crystal	symmetry	system	functional	result	lab value
Hg3 Mg1 Te5 Zn1	Imm2	neutral Zn on the Hg site (site 3 of 3), 30-atom cell	PBE+D3(BJ)	theoretical maximum gap around the Fermi energy 0.231 eV; theoretical energy gap between occupied and unoccupied states 0.231 eV	-
In3As2Sb	P3m1	neutral In-on-Sb antisite, 24-atom cell	r2SCAN	average outward displacement of the defect's nearest neighbors 0.003 Å; largest atomic shift in the host crystal 0.084 Å	-
Mo1 Nb1 S4	Cm	2D slab, 2 layers	optB88-vdW	N(E) within ~0.2 eV of EF 0.476 states/eV per atom	-
Cl1 I3 Tl2 Zn1	P21	-	PBE	electron effective mass m* 0.62 mₑ	-
N1 Nb1	I41md	-	PBE	V/N 10.9 Å³ per atom	N1 Nb1 (Fm-3m): volume = 10.57 Å³/atom (diffraction)
Au1 Pt1	P-6m2	-	PBEsol	a-axis lattice constant 2.779 Å; unit-cell parameter c 4.784 Å	-
rutile CrO2	P42/mnm	-	r2SCAN	a-axis lattice constant 4.418 Å; unit-cell parameter c 2.919 Å	a = 4.41, c = 2.91 Å (tetragonal)
zinc-blende CdTe	F-43m	(110) surface, 6.9 Å film	PBE	ionization energy 5.20 eV	ionisation energy = 5.78 eV ((110) face, photothreshold)